Within r2SCAN, SrY2Ge2Te [No. 59] is found to have a ΔE_f of -1.16 eV per atom.

Within r²SCAN+rVV10, Be2AsBr [No. 33] is found to have a crystallographic density D_x of 3.87 g/cm3, a formation energy ΔE_cp relative to the most competing phases of 124 meV per atom and a cohesion energy of 3.50 eV per atom.

Within r²SCAN+rVV10, SiTe [No. 14] is found to have a crystallographic density D_x of 4.47 g/cm3, a formation energy ΔE_cp relative to the most competing phases of 58 meV per atom and a cohesion energy of 3.68 eV per atom.

CoSn [P63/mmc] was studied in r2SCAN, where its crystallographic density D_x equals 8.53 g/cm3, its formation energy ΔE_cp relative to the most competing phases equals 86 meV per atom, its cohesion energy equals 3.91 eV per atom and its total DOS at the Fermi energy equals 0.51 per eV per atom.

Within r²SCAN+rVV10, a (110) slab of AlMo3Si2ON8H3 [No. 8] (remark: may be polar) is found to have an E_surf of 3.03 J m⁻².

NaAl7O2N6 [No. 10] was studied in HSE06, where its calculated energy gap equals 4.48 eV.

Within r2SCAN, Si31C33 [P-43m] is found to have a net magnetic moment μ of 0.00 μB/atom.

Within r²SCAN+rVV10, Sr3CaSe4 [No. 65] is found to have a ΔE_f of -2.36 eV per atom.

TlDy15O23(O2) [P1] was studied in HSE06 (remark: 4f levels left out), where its calculated minimum direct energy gap equals 4.19 eV and its calculated fundamental gap including spin–orbit effects equals 4.11 eV.

A (11-1) slab of monoclinic ZrO2 was studied in r2SCAN, where its ionisation energy equals 6.83 eV.

Within r2SCAN, Zn2TeS [No. 122] is found to have a volume per atom of 23.7 A^3/atom.

Within HSE06, K2NaInSb2 [No. 72] is found to have a calculated energy gap of 1.15 eV.

Within r2SCAN, Zr2TaC2 [No. 15] is found to have a B_0 of 190 GPa.

Within r2SCAN, the (102) surface of TbIr2P [P21/c] is found to have a work function Φ of 3.98 eV.

Within r2SCAN, Co3Al4 [No. 166] (remark: the magnetic order is undecided) is found to have a largest atom-resolved magnetic moment of 0.42 μ_B, a μ_0M of 0.14 T, an abs((N_↑ − N_↓)/(N_↑ + N_↓)) at E_F of 51 % and an energy change from FM to the most stable non-FM ordering of -1 meV per magnetic atom.

Within r2SCAN, a (100) slab of ZrRuPo [No. 216] is found to have an E_surf of 1.37 J m⁻².

Within r²SCAN, harmonic, α-cristobalite SiO2 [No. 92] is found to have a lowest Γ-point optical phonon frequency (r2SCAN, negative if imaginary) of 48 cm⁻¹, a highest zone-centre mode frequency from r²SCAN, neglecting LO–TO splitting of 1199 cm⁻¹, a r2SCAN minimum phonon frequency ω_min over cell-doubling modes (< 0 if imaginary) of 40 cm⁻¹, a r2SCAN most negative phonon frequency (0 if no imaginary modes) of 0 cm⁻¹, a maximum phonon frequency (r2SCAN) of 1246 cm⁻¹ and a centre of gravity of the r²SCAN vibrational density of states of 566 cm⁻¹. When it is measured, the highest zone-centre phonon is 1196 cm⁻¹ (powder, infrared spectroscopy).

Within r2SCAN, TcCu49Ge6 [No. 6] is found to have a ΔE_f of 0.03 eV per atom.

Within r2SCAN, NaSr5GeSe5 [No. 6] is found to have a crystallographic density D_x of 4.24 g/cm3, a formation energy ΔE_cp relative to the most competing phases of 48 meV per atom and a cohesion energy of 4.18 eV per atom.

Within r²SCAN+D4, GaF3 [No. 194] is found to have a crystallographic density D_x of 3.61 g/cm3 and a formation energy ΔE_cp relative to the most competing phases of 323 meV per atom. In the lab, GaF3 (trigonal, R-3c) shows a density of 4.47 g/cm³ (heated in F2 at 630 C).

Mg3Cr2F12 [P21/c] was studied in r2SCAN, where its largest atom-resolved magnetic moment equals 2.36 μ_B, its μ_0M equals 0.00 T and its energy change from FM to the most stable non-FM ordering equals -4 meV per magnetic atom.

An interstitial H atom (H_i) in C14 LuMg2 was studied in r2SCAN, where its binding energy of a single interstitial H atom equals 0.53 eV, its change in cell volume induced by one extra hydrogen atom equals 1.2 Å3 and its difference in total cell magnetic moment (with minus without one interstitial H atom) equals 0.00 μ_B.

Within r2SCAN, Cs3YAs2 [No. 72] is found to have a crystallographic density D_x of 4.03 g/cm3, a formation energy ΔE_cp relative to the most competing phases of -1 meV per atom and a cohesion energy of 2.87 eV per atom.

(N2)(N2O4) [No. 14] was studied in r²SCAN+rVV10, where its G-modulus equals 3 GPa and its E-modulus equals 7 GPa.

Within HSE06, LiSr4B3N6 [Im-3m] is found to have a volume per atom of 14.7 A^3/atom. Experimentally, LiSr4B3N6 (Im-3m) has a volume of 14.80 Å³/atom (diffraction).

Within r2SCAN, Ag2MgSiSe3S [No. 8] is found to have a calculated minimum direct energy gap of 1.43 eV.

Within r2SCAN, Sc3Hf6Co8 [P2/m] is found to have a B_0 of 130 GPa.

Within r²SCAN+rVV10, SrAu2F8 [No. 126] is found to have a barrier height for layer gliding of 0.33 meV/Å^2 and an interlayer slip barrier (harder-to-shear interface if there are two) of 0.33 meV/Å^2.

Within r2SCAN, Ti47CuGe48 [No. 6] is found to have a crystallographic density D_x of 6.29 g/cm3, a cohesion energy of 4.87 eV per atom and a total DOS at the Fermi energy of 0.314 per eV per atom.

A (101) slab of CsTaN2 [No. 122] was studied in r²SCAN+rVV10 (remark: may be polar), where its E_surf equals 1.52 J m⁻².

Within G0W0@r²SCAN, Cs10Mg7Zn3As10 [No. 25] is found to have a calculated E_g (G0W0) of 1.59 eV.

SrAlSbO [P63mc] was studied in r²SCAN+rVV10, where its G-modulus equals 36 GPa and its E-modulus equals 89 GPa.